First-principles data

## Ga$_2$Al$_4$As$_5$Sb in R3, #146, silicon-on-gallium substitution (Si$_{Ga}$) (next to 4 As), 1 in 8
HSE results
computed widest gap near the Fermi level: 1.262 eV
computed gap between filled and empty levels: 0.000 eV

## Ca6LaTe8 in I4/mmm, neutral Te vacancy (6-fold site), 30-atom cell
r²SCAN+SOC results
density of states within about 0.4 eV of the Fermi level: 0.024 states/eV per atom

## Mg2GaAl2 in P2/m, (001) surface, 13.8 Å film
r²SCAN+D3(BJ) results
remark: doubtful: it includes the strain energy of another functional's geometry
surface energy: 1.22 J/m²

## chalcopyrite AgInTe$_2$
LDA results
elastic constant C44: 20.99 GPa
Poisson's ratio (Hill average): 0.369
longitudinal speed of sound in a polycrystal: 3.427 km/s
transverse speed of sound in a polycrystal: 1.559 km/s
elastic Debye temperature: 164.7 K
expt.: longitudinal speed of sound = 3.12 km/s (at room temperature, by ultrasonic pulse-echo, on a polycrystal), transverse speed of sound = 1.516 km/s (diamond-like, ceramic, ultrasonic resonance interference), Debye temperature = 155.9 K (extrapolated to 0 K)

## Rh$_3$Cu(11$\bar{2}$0) in P$\bar{6}$m2, #187, 5.3 Å film
r²SCAN results
work function: 4.63 eV

## Ag$_5$Cu$_3$(100) in I4mm, #107, 9.9 Å film
r²SCAN results
surface energy: 1.14 J/m²

## Ag$_3$Cu$_3$P$_2$S$_8$ in P1, #1, zinc-on-copper substitution (Zn$_{Cu}$) (site 2 of 3), 1 in 6
r²SCAN+rVV10 results
remark: doubtful: it includes the strain energy of another functional's geometry
substitution energy: 0.39 eV

## Ni$_3$Ge(100) in I4/mmm, #139, 5.4 Å film
rev-vdW-DF2 results
work function: 5.01 eV

## CsRbK$_2$Sr$_4$Bi$_4$ in I4mm, #107
MS1 results
remark: doubtful: it includes the strain energy of another functional's geometry
energy of mixing from RbKSr2Bi2 and CsKSr2Bi2 in the P4mm structure: 0.157 meV/atom

## In2Ga2NSb3 in C2, C substituting for N, 1 in 4
r²SCAN results
computed gap between filled and empty levels: 0.000 eV

## MgPtNiAl(110) in F$\bar{4}$3m, #216, 12.8 Å film
GGA-PBEsol results
density of states within about 0.2 eV of the Fermi level: 0.512 states/eV per atom

## Ba$_2$IrO$_4$ in I4/mmm, #139, cesium-on-barium substitution (Cs$_{Ba}$), 10% Cs
r²SCAN+D3(BJ)-ATM results
density of states within about 0.4 eV of the Fermi level: 0.489 states/eV per atom

## LaPdIn$_4$ in P2$_1$/m, #11, cadmium-on-indium substitution (Cd$_{In}$) (6-fold site), 1 in 16
r²SCAN+D3(BJ) results
density of states within about 0.4 eV of the Fermi level: 0.330 states/eV per atom

## BiSbS$_3$ in C2/m, #12
HSE06+D3(BJ) results
computed band gap: 1.16 eV

## 1T-NbTe$_2$ in P$\bar{3}$m1, #164
r²SCAN+D3(BJ) results
density of states within about 0.2 eV of the Fermi level: 0.616 states/eV per atom
mean Fermi velocity: 4.637 10⁵ m/s

## Cu$_3$NiO$_4$ in Fmmm, #69
r²SCAN-L results
magnetic moment: 0.28 μB per atom